1. Pb2SiGe2 (space group R3m): r²SCAN crystal density 6.861 g/cm3, average distance from each atom to its closest neighbor 2.595 Å, unit-cell edge length a 3.994 Å, c lattice constant 61.77 Å, mean bond length between the Pb site and its 4 nearest neighbours 3.101 Å
2. Li2Pt2Ga (space group Immm): PET-MAD-S 1.6 (machine-learned potential) E_form -0.65 eV/atom
3. MnFe3N4 (space group P-43m): AM05 cell volume per atom 9.2 Å³/atom
4. KNbSe3 (space group Pm-3m): HSE computed bandgap energy 0.00 eV
5. delafossite PdCoO2 (space group R-3m): HSE computed bandgap energy 0.00 eV [lab value: band gap = 0 eV (delafossite, metallic, no gap)]
6. Cd3HgS4 (space group Amm2), +1.5% biaxial strain in the (010) plane: Stillinger-Weber (force field) E_strain 5.310 meV/atom, avg. in-plane stress (+ = tension) 2.002 GPa
7. Sn2S3Se (space group C2/m), +1% biaxial strain in the (001) plane: rev-vdW-DF2 E_strain 1.048 meV/atom, avg. in-plane stress (+ = tension) 0.744 GPa
8. C18H18Br2N2O2 (space group P-1), at 1 GPa: rVV10 orientationally averaged effective hole mass (harmonic average) 2.495 m_e
9. Co2NbGe2 (space group P4/mbm): SevenNet-l3i5 (machine-learned potential) Hill-averaged shear modulus GH 57.01 GPa, polycrystalline Young's modulus (Hill) 155.2 GPa, elastic stiffness constant C11 326.9 GPa, elastic stiffness constant C12 164.7 GPa, elastic stiffness constant C13 118.2 GPa, elastic stiffness constant C33 249.6 GPa
10. W2CoNiAl4 (space group P4/mmm): MACE-MPA-0 (machine-learned potential) cell volume per atom 13.3 Å³/atom
11. MnCo3Ni12 (space group P4/mmm): MEAM (force field) cell volume per atom 11.1 Å³/atom
12. Rh4AuMg3 (space group I41/amd), at 5 GPa: DFT-LDA DOS near EF (about ±0.4 eV) 0.839 states/eV per atom
13. Y3Rh2PdIn3 (space group P-62m): GGA-PBEsol cell volume per atom 20.7 Å³/atom
14. chromium heminitride (space group Pbcn): r²SCAN DOS near EF (about ±0.4 eV) 1.079 states/eV per atom, Hill-averaged shear modulus GH 129.3 GPa, polycrystalline Young's modulus (Hill) 339.2 GPa, isotropic Poisson ratio (VRH) 0.312, polycrystalline longitudinal sound velocity 8.268 km/s, aggregate shear-wave velocity VS 4.320 km/s [lab value: Cr2N (hexagonal, P-31m): Young's modulus = 313.8 GPa]
15. Sr3C (space group Cmme): HISS cell volume per atom 37.8 Å³/atom
16. Bi2CF2 (space group P-3m1): rVV10 elastic stiffness constant C44 40.65 GPa, isotropic Poisson ratio (VRH) 0.340
17. C3H12TlN (space group R3m), at 3 GPa: rVV10 cell volume per atom 8.6 Å³/atom
18. KMnVF6 (space group P312): HSE computed bandgap energy 3.57 eV
19. gadolinium ditelluride (space group P4/nmm), +2% uniaxial strain along [001], other dimensions held: GGA-PBEsol average distance from each atom to its closest neighbor 3.185 Å, minimum first-shell coordination distance d_min of Gd 3.227 Å, largest Gd–ligand distance in the first coordination shell 3.290 Å
20. Lu2Ni4InSi3 (space group P-4m2): SevenNet-l3i5 (machine-learned potential) E_form -0.67 eV/atom
21. NiAu8 (space group I4/mmm): EAM (force field) cell volume per atom 16.4 Å³/atom
22. AgCoRhF6 (space group P312): GGA-PBEsol onset of the high-absorption region (α ≥ 10/μm) 1.783 eV, spectral reflectance at 589 nm 11.97 %, n(589 nm) 1.760, extinction coefficient κ (λ = 589 nm) 0.616, n(193 nm) 2.138
23. Cu2SnC2 (space group Imm2): rev-vdW-DF2 E_form 1.01 eV/atom
24. ordered Zr0.5Ti0.5SeTe (space group P-3m1): rev-vdW-DF2 DOS near EF (about ±0.2 eV) 0.490 states/eV per atom
25. TiTa2Mo (space group P4/mmm): GGA-PBEsol E_form -0.06 eV/atom
26. CrB-type niobium monoboride (space group Cmcm), +0.75% biaxial strain in the (001) plane: r²SCAN DOS near EF (about ±0.2 eV) 0.237 states/eV per atom, avg. Fermi velocity vF 6.008 10⁵ m/s, E_strain 2.237 meV/atom, avg. in-plane stress (+ = tension) 4.198 GPa
27. LaGeTe3 (space group P-31m): rev-vdW-DF2 cell volume per atom 36.4 Å³/atom
28. tetragonal SrCuO2, -1.5% uniaxial strain along [001]: CHGNet 0.3.0 (machine-learned potential) E_strain 1.085 meV/atom, uniaxial stress (tension positive) -1.625 GPa
29. Cd3Zn4SSe6 (space group Cm), +1.5% uniaxial strain along [010]: Stillinger-Weber (force field) cell volume per atom 24.5 Å³/atom
30. TiFe3Al2 (space group P4/mmm): PBEsol+SOC DOS near EF (about ±0.2 eV) 0.987 states/eV per atom, maximum atom-resolved spin moment 0.958 μ_B, maximum absolute local orbital moment 0.054 μ_B
31. Ga2SbAs (space group Pmn21): GGA-PBEsol total energy with respect to the P3m1-ordered phase -10.16 meV/atom
32. ordered Sr0.5Ca0.5Mg2O3 (space group C2/m), +1.5% biaxial strain in the (001) plane, other dimensions held: DD-RSH-CAM computed lowest direct bandgap 6.349 eV